Simulation summary

When tetragonal InSe (space group P4₁2₁2) is calculated with DD-RSH-CAM, the theoretical energy band gap is 2.51 eV. Experimentally, InSe (phase not stated) has a band gap of 1.2 eV.
When tetragonal Al₂CaS₄ (space group I422) (-0.8% [100] uniaxial strain) is calculated with TASK, the theoretical energy band gap is 4.72 eV. In experiments on Al2CaS4 (Fddd), the optical gap is 4.83 eV (at 13 K, by optical absorption, on a single crystal).
We ran HSE06 on tetragonal Ag₃Nb (space group P4/nmm) and found that its theoretical energy band gap is 0.00 eV.
We ran r²SCAN on tetragonal Pd₁₁Hf₉ (space group I4/m) and found that its theoretical energy band gap is 0.00 eV.
When 87R-SiC (-1.2% (112̄0) biaxial strain) is calculated with r²SCAN+D3(BJ), the theoretical energy band gap is 2.21 eV. Experimentally, unstrained SiC (phase not stated) has a band gap of 3.0 eV (indirect, at low temperature).
When monoclinic InKP₂S₇ (space group C2) is calculated with PBEsol, the theoretical energy band gap is 2.05 eV.
We ran rev-vdW-DF2 on tetragonal Sn₅MgO₆ (space group P4mm) (+1% (001) biaxial strain) and found that its theoretical energy band gap is 0.81 eV.
We ran HSE06 on monoclinic Pb₆STe₅ (space group C2/m) (-1% (010) biaxial strain) and found that its theoretical energy band gap is 1.04 eV.